Computed values

SnO2 [C2/c]; HSE06@PBE; calculated bandgap energy 2.47 eV [lab value: SnO2 (P42/mnm): band gap = 3.6 eV (n-type)]
cubic Rb2AuInI6 [Fm-3m]; PBE; calculated bandgap energy 0.00 eV
B3N2P [Cm]; mBJ; calculated bandgap energy 1.99 eV
Ga2AsSb [P3m1]; PBEsol0 (remark: doubtful: the run may have ended in a false, metastable or unconverged electronic or spin state); calculated bandgap energy 0.70 eV [lab value: GaAs0.5Sb0.5 (alloy, F-43m): band gap = 0.81 eV]
trigonal ordered Mg0.5Zn0.5O [P3m1], +1.5% [0001] uniaxial strain, lateral dimensions fixed; GLLB-SC; calculated bandgap energy 3.57 eV [lab value: Mg0.5Zn0.5O (alloy, P63mc): band gap = 4.5 eV (film)]
Sn2Al5 [I4/mmm]; PBEsol; calculated bandgap energy 0.00 eV
Nd2MnO4 [Fmmm], on the lattice of Nd2CoO4; HSE06; calculated bandgap energy 0.00 eV
orthorhombic Na3LiZn2S4 [Imm2], +2.4% [100] uniaxial strain; r²SCAN; calculated bandgap energy 2.09 eV
monoclinic TaMo3N4 [P2/m]; LDA; calculated bandgap energy 0.00 eV
cubic ScPb2BiO6 [Fm-3m], in the ScPb2TaO6 lattice; HSEsol (remark: doubtful: the step to a band edge, which was taken from another method's bands, may not hold here); calculated bandgap energy 3.92 eV
NaCl-type CaS; MS2; calculated bandgap energy 2.87 eV [lab value: band gap = 4.41 eV]
orthorhombic Cu3TaAs2I2 [Cmm2], (010) biaxial strain, ε = +0.75%; PW91; calculated bandgap energy 0.43 eV